Calculated properties

[r²SCAN] tetragonal V3Ni2 (I4/mmm), uniaxial [001] strain of +2%: D(E) averaged from about 0.2 eV below to about 0.2 eV above EF = 0.856 states/eV per atom, E_strain = 4.574 meV per atom, applied uniaxial stress (σ > 0 for tension) = 6.062 GPa
[PBEsol] KNa2As (Fm-3m): average electron effective mass = 0.07 m_e
[r²SCAN] rhombohedral Ni3B (R-3c): density = 7.916 g/cm3, mean nearest-neighbor separation = 1.909 Å, lattice parameter along the a axis = 4.543 Å, lattice constant c = 13.16 Å, mean bond length between the B site and its 6 nearest neighbours = 1.909 Å [expt.: Ni3B (Pnma): density 8.17 g/cm³ (298 K)]
[HSE06] hexagonal TiNbGaC (P-6m2): atomic volume = 13.8 Å³/atom
[SG4] orthorhombic Sn2Pb3Si3 (Cmm2): enthalpy of formation = 0.35 eV per atom
[r²SCAN] orthorhombic Zr4AuCu (Cmmm): density = 8.511 g/cm3, mean nearest-neighbor separation = 2.929 Å, lattice parameter along the a axis = 4.602 Å, unit cell dimension b = 11.54 Å, lattice constant c = 4.597 Å, mean bond length between the Au site and its 8 nearest neighbours = 2.931 Å
[PBEsol] SrCuSeF (P4/nmm), -2% uniaxial strain along [110]: calculated energy gap = 1.31 eV [expt.: SrCuSeF (P4/nmm): optical gap 2.8 eV (at an unstated temperature, by optical transmission, on a film)]
[DSH] rhombohedral AgTaO3 (R-3): calculated energy gap = 5.14 eV